Relaxed structures from a DFT study of wurtzite CdSe (P63mc) with In on 2.78% of the Cd sites (4.9×10²⁰ cm⁻³); periodic array of neutral dopants, at the undoped r2SCAN+rVV10 lattice

They can include metastable forms, forms that only their symmetry keeps from distorting, and reference structures, such as a clean host or a free molecule. Many lattices were held, and may come from another functional.

A doped cell (35 Cd, 1 In and 36 Se atoms), relaxed in r2SCAN on the undoped crystal's lattice:
72
Lattice="6.4744 -11.2141 0 -6.4744 -11.2141 0 0 0 -14.0861" pbc="T T T"
In 0.002 -19.938 -14.077
Cd -2.188 -16.182 -14.063
Cd 2.19 -16.183 -14.069
Cd -4.315 -12.495 -14.07
Cd 0.003 -12.461 -14.06
Cd 4.321 -12.499 -14.066
Cd -2.128 -8.704 -14.065
Cd 2.13 -8.703 -14.069
Cd 0.001 -4.986 -14.082
Se 0.002 -19.934 -11.444
Se -2.166 -16.198 -11.429
Se 2.166 -16.197 -11.433
Se -4.321 -12.466 -11.434
Se 0 -12.46 -11.424
Se 4.322 -12.466 -11.431
Se -2.155 -8.717 -11.43
Se 2.155 -8.716 -11.433
Se 0 -4.986 -11.439
Cd -2.158 -13.704 -10.55
Cd 2.158 -13.705 -10.55
Cd -4.286 -9.988 -10.55
Cd 4.287 -9.984 -10.553
Cd 0.002 -17.405 -10.549
Cd 0.001 -9.969 -10.549
Cd -2.152 -6.226 -10.543
Cd 2.149 -6.227 -10.542
Cd 0.001 -2.503 -10.544
Se -0.001 -17.445 -7.914
Se -2.16 -13.706 -7.91
Se 2.159 -13.707 -7.909
Se -4.319 -9.969 -7.914
Se 0 -9.966 -7.909
Se 4.318 -9.968 -7.916
Se -2.162 -6.23 -7.905
Se 2.158 -6.232 -7.904
Se 0 -2.493 -7.905
Cd -0.002 -19.936 -7.047
Cd -2.16 -16.196 -7.039
Cd 2.156 -16.197 -7.035
Cd -4.317 -12.462 -7.036
Cd 0 -12.46 -7.046
Cd 4.316 -12.461 -7.04
Cd -2.158 -8.723 -7.039
Cd 2.158 -8.724 -7.036
Cd -0.002 -4.986 -7.041
Se -0.001 -19.935 -4.395
Se -2.162 -16.195 -4.389
Se 2.158 -16.196 -4.387
Se -4.317 -12.461 -4.388
Se -0.001 -12.459 -4.4
Se 4.316 -12.462 -4.39
Se -2.157 -8.722 -4.39
Se 2.156 -8.723 -4.387
Se -0.001 -4.985 -4.395
Cd -0.004 -17.44 -3.551
Cd -4.317 -9.968 -3.551
Cd -2.153 -13.701 -3.524
Cd 2.152 -13.701 -3.525
Cd -0.002 -9.974 -3.524
Cd 4.316 -9.97 -3.548
Cd -2.156 -6.229 -3.527
Cd 2.153 -6.229 -3.528
Cd -0.001 -2.497 -3.528
Se -0.001 -17.456 -0.865
Se -2.148 -13.703 -0.876
Se 2.153 -13.703 -0.877
Se -4.324 -9.963 -0.865
Se 0.001 -9.977 -0.876
Se 4.328 -9.965 -0.863
Se -2.156 -6.231 -0.88
Se 2.159 -6.229 -0.88
Se 0.002 -2.495 -0.881
